Crystal & Space group & System & expt. & Theory & Remark & Result \\
\hline
Ba$_2$La$_2$Cu$_2$Se$_3$S$_3$ & Pm & +1.5% biaxial strain in the (001) plane & - & HSE & - & mean atomic volume 28.5 Å³/atom \\
SnSi4Ge4C & Cm & +0.75% biaxial strain in the (100) plane & - & HSE & - & mean atomic volume 20.1 Å³/atom \\
Mg$_4$LaIn$_3$ & P4/mmm & - & - & GGA-PBEsol & - & average DOS within approximately ±0.2 eV of the Fermi level 0.385 states/eV per atom; G$_{VRH}$ 24.32 GPa; isotropic Young's modulus in the Voigt–Reuss–Hill (VRH) scheme 62.14 GPa; single-crystal elastic constant C11 72.06 GPa; single-crystal elastic constant C12 34.92 GPa; single-crystal elastic constant C13 32.86 GPa \\
AlB2-type plutonium diboride & - & - & volume = 11.38 Å³/atom (diffraction) & r²SCAN & not the ground state & mean atomic volume 11.8 Å³/atom \\
Cu2HgSnSe4 & I-4 & - & Cu2HgSnSe4 (stannite, I-42m): band gap = 0.17 eV (300 K, direct) & HSE & - & calculated min. direct gap 0.246 eV \\
ilmenite-type calcium metastannate & - & -3% biaxial strain in the (0001) plane & - & TPSSh & - & calculated min. direct gap 4.865 eV \\
MgVO$_3$ & R$\bar{3}$ & spins ferromagnetic & - & HSE & - & formation energy -2.69 eV/atom \\
LaNi & Cmcm & - & - & HISS & doubtful: it relaxed to a cell whose proportions differ from the given one's by over 8% & mean atomic volume 23.0 Å³/atom \\
Ga2GeN & P63/mmc & - & - & BEEF-vdW & - & mean atomic volume 15.0 Å³/atom \\
Ba3HfTi2O9 & Amm2 & -2.25% biaxial strain in the (010) plane, other dimensions held & - & PET-OMat-S (machine-learned potential) & - & strain energy E$_s$ 15.01 meV/atom; average of the two in-plane principal stresses (tension taken as positive) -8.117 GPa \\
ZrTaC2 & P-3m1 & - & - & MS1 & - & mean atomic volume 12.0 Å³/atom \\
ZrScGa$_4$ & P6/mmm & - & - & DFT-LDA & doubtful: it includes the strain energy of another functional's geometry & formation energy -0.58 eV/atom \\
Cs2HfClBr5 & I4mm & on the lattice of Cs2TiClBr5 & - & LAK & doubtful & hole effective mass m$_h$* harmonically averaged over directions 1.250 m_0 \\
PtCo3Al4 & P4/mmm & +1.5% uniaxial strain along [110] & - & WC & - & average DOS within approximately ±0.2 eV of the Fermi level 0.381 states/eV per atom \\
AlB2-type chromium diboride & - & - & - & BEEF-vdW & doubtful & lowest optical-branch frequency at the BZ center (negative for an imaginary mode) 429.4 cm^-1 \\
zinc-blende MgSe & F-43m & +1.12% shear strain between [001] and [110] & - & GLLB-SC & - & conduction-band effective mass 0.24 m_0 \\
Cd$_3$Mg$_3$S$_2$Se$_4$ & P3m1 & - & - & r²SCAN & - & conduction-band effective mass 0.19 m_0 \\
C$_4$MnNS$_5$ & C2/c & at 4 GPa & - & HLE17 & - & calculated electronic band gap 1.04 eV \\
Cr$_4$BC & I422 & -0.8% biaxial strain in the (001) plane & - & r²SCAN & - & calculated electronic band gap 0.00 eV \\
Ta$_2$Nb$_3$Ti$_2$ & R$\bar{3}$m & - & - & GGA-PBEsol & - & average DOS within approximately ±0.2 eV of the Fermi level 1.694 states/eV per atom \\
MgLi2PbS4 & I-42m & - & - & PBEsol+D3 & - & conduction-band effective mass 0.30 m_0 \\
AuGaBrI$_3$ & P1 & - & - & rVV10 & - & hole effective mass m$_h$* harmonically averaged over directions 0.616 m_0 \\
FeRuGa & P21/m & - & - & GGA-PBEsol & - & net spin moment 0.71 μB/atom \\
RbLiIrCl6 & P-31c & - & - & GGA-PBEsol & - & net spin moment 0.11 μB/atom \\